{"formula": "CdCa4Ba", "sg": "No. 123", "xc": "HSEsol", "remark": "without LO-TO splitting", "maximum zone-center phonon frequency (no LO-TO splitting) [cm-1]": 168}
{"formula": "Se", "sg": "P3221", "xc": "HSE06+D3", "remark": "without LO-TO splitting", "maximum zone-center phonon frequency (no LO-TO splitting) [cm-1]": 290, "experiment": "Se (trigonal selenium, P3121): highest zone-centre phonon 237 cm⁻¹ (single crystal, A1, Raman)"}
{"formula": "β-PbO2", "sg": "P42/mnm", "case": "-1.2% biaxial strain in the (100) plane", "xc": "vdW-DF3-opt1", "remark": "without LO-TO splitting", "maximum zone-center phonon frequency (no LO-TO splitting) [cm-1]": 604, "experiment": "unstrained PbO2 (P42/mnm): highest zone-centre phonon 653 cm⁻¹ (Raman)"}
{"formula": "Al5MoTi2", "sg": "No. 25", "xc": "MACE-MPA-0 (machine-learned potential)", "remark": "without LO-TO splitting", "maximum zone-center phonon frequency (no LO-TO splitting) [cm-1]": 361}
{"formula": "ordered La5Mg0.5Cd0.5", "sg": "No. 139", "xc": "MACE-MPA-0 (machine-learned potential)", "remark": "without LO-TO splitting", "maximum zone-center phonon frequency (no LO-TO splitting) [cm-1]": 189}
{"formula": "ordered MgAsS2Br0.5Cl0.5", "sg": "No. 8", "xc": "PBEsol", "remark": "without LO-TO splitting", "maximum zone-center phonon frequency (no LO-TO splitting) [cm-1]": 366}
{"formula": "Ba2H3Br", "sg": "No. 164", "case": "in the Ba2H3I lattice", "xc": "PBEsol", "remark": "without LO-TO splitting", "maximum zone-center phonon frequency (no LO-TO splitting) [cm-1]": 860}
{"formula": "Al3Os4Si", "sg": "No. 123", "xc": "PBEsol", "remark": "without LO-TO splitting", "maximum zone-center phonon frequency (no LO-TO splitting) [cm-1]": 385}
{"formula": "Nb2Mo4IrPt", "sg": "Pm", "xc": "PET-OMAD-S (machine-learned potential)", "remark": "without LO-TO splitting", "maximum zone-center phonon frequency (no LO-TO splitting) [cm-1]": 279}
{"formula": "CH2N4", "sg": "No. 1", "case": "at 4 GPa", "xc": "HSE06+D3(BJ)", "remark": "without LO-TO splitting", "maximum zone-center phonon frequency (no LO-TO splitting) [cm-1]": 3370}
{"formula": "Mo3Ta2", "sg": "No. 139", "xc": "N12", "remark": "without LO-TO splitting", "maximum zone-center phonon frequency (no LO-TO splitting) [cm-1]": 272}
{"formula": "ordered BeHg2Se2.5Te0.5", "sg": "No. 156", "xc": "PBEsol", "remark": "without LO-TO splitting", "maximum zone-center phonon frequency (no LO-TO splitting) [cm-1]": 515}
{"formula": "W2CrSe4Te2", "sg": "P3m1", "case": "-2.4% uniaxial strain along [0001]", "xc": "r²SCAN+rVV10", "remark": "not the ground state; doubtful; without LO-TO splitting", "maximum zone-center phonon frequency (no LO-TO splitting) [cm-1]": 350}
{"formula": "BiAgCa", "sg": "No. 216", "xc": "vdW-DF-cx", "remark": "without LO-TO splitting", "maximum zone-center phonon frequency (no LO-TO splitting) [cm-1]": 172}
{"formula": "ordered Mg0.5Hg0.5ThN2", "sg": "No. 25", "xc": "MACE-MPA-0 (machine-learned potential)", "remark": "without LO-TO splitting", "maximum zone-center phonon frequency (no LO-TO splitting) [cm-1]": 512}
{"formula": "Ni3C", "sg": "No. 167", "case": "+2.4% (0001) biaxial strain", "xc": "HSE06", "remark": "without LO-TO splitting", "maximum zone-center phonon frequency (no LO-TO splitting) [cm-1]": 690}
{"formula": "V6N", "sg": "No. 162", "case": "in the Mn6N lattice", "xc": "PBEsol", "remark": "without LO-TO splitting", "maximum zone-center phonon frequency (no LO-TO splitting) [cm-1]": 861}
{"formula": "TiSc2CaO6", "sg": "No. 148", "xc": "HSE06", "remark": "without LO-TO splitting", "maximum zone-center phonon frequency (no LO-TO splitting) [cm-1]": 657}
{"formula": "Ag3Sn4", "sg": "R-3m", "xc": "PBEsol", "remark": "without LO-TO splitting", "maximum zone-center phonon frequency (no LO-TO splitting) [cm-1]": 173}
{"formula": "In2Ga3SbAs4", "sg": "R3m", "xc": "PET-MAD-S 1.6 (machine-learned potential)", "remark": "without LO-TO splitting", "maximum zone-center phonon frequency (no LO-TO splitting) [cm-1]": 263}
{"formula": "SnHfSSe3", "sg": "No. 8", "xc": "PET-OMat-S+D3(BJ) (machine-learned potential)", "remark": "without LO-TO splitting", "maximum zone-center phonon frequency (no LO-TO splitting) [cm-1]": 286}
{"formula": "Zn4In3Pd", "sg": "No. 123", "xc": "N12", "remark": "without LO-TO splitting", "maximum zone-center phonon frequency (no LO-TO splitting) [cm-1]": 172}
{"formula": "chalcopyrite BeSiN2", "case": "at 5 GPa", "xc": "r2SCAN", "remark": "without LO-TO splitting", "maximum zone-center phonon frequency (no LO-TO splitting) [cm-1]": 921}
{"formula": "AgNb5", "sg": "No. 65", "case": "+3% [100] uniaxial strain, lateral dimensions fixed", "xc": "r2SCAN", "remark": "without LO-TO splitting", "maximum zone-center phonon frequency (no LO-TO splitting) [cm-1]": 222}
{"formula": "Na2LiTaS4", "sg": "P-42m", "case": "+2% uniaxial strain along [100], other dimensions held", "xc": "HSE06", "remark": "without LO-TO splitting", "maximum zone-center phonon frequency (no LO-TO splitting) [cm-1]": 444}
{"formula": "stannite-type SnZnAg2S4", "case": "+1% (110) biaxial strain", "xc": "PET-OMAD-S (machine-learned potential)", "remark": "without LO-TO splitting", "maximum zone-center phonon frequency (no LO-TO splitting) [cm-1]": 325}
{"formula": "2H-TaS2", "sg": "No. 194", "case": "+3% axial strain in the [1-100] direction", "xc": "rVV10", "remark": "without LO-TO splitting", "maximum zone-center phonon frequency (no LO-TO splitting) [cm-1]": 381, "experiment": "unstrained TaS2 (2H, P63/mmc): highest zone-centre phonon 404 cm⁻¹ (single crystal, 300 K, Raman spectroscopy)"}
{"formula": "ordered YSc0.5In0.5N2", "sg": "No. 65", "case": "-3% axial strain in the [010] direction", "xc": "r2SCAN", "remark": "without LO-TO splitting", "maximum zone-center phonon frequency (no LO-TO splitting) [cm-1]": 658}
{"formula": "ordered PbS0.125Se0.375Te0.5", "sg": "No. 166", "xc": "r2SCAN", "remark": "without LO-TO splitting", "maximum zone-center phonon frequency (no LO-TO splitting) [cm-1]": 147}
{"formula": "BiAlO4", "sg": "No. 65", "xc": "PBEsol", "remark": "without LO-TO splitting", "maximum zone-center phonon frequency (no LO-TO splitting) [cm-1]": 690}
{"formula": "PtPdNi4", "sg": "F-43m", "xc": "MACE-MPA-0 (machine-learned potential)", "remark": "without LO-TO splitting", "maximum zone-center phonon frequency (no LO-TO splitting) [cm-1]": 352}
{"formula": "ZrSi2", "sg": "No. 63", "case": "+3% [100] uniaxial strain, lateral dimensions fixed", "xc": "PET-OMat-S (machine-learned potential)", "remark": "without LO-TO splitting", "maximum zone-center phonon frequency (no LO-TO splitting) [cm-1]": 402}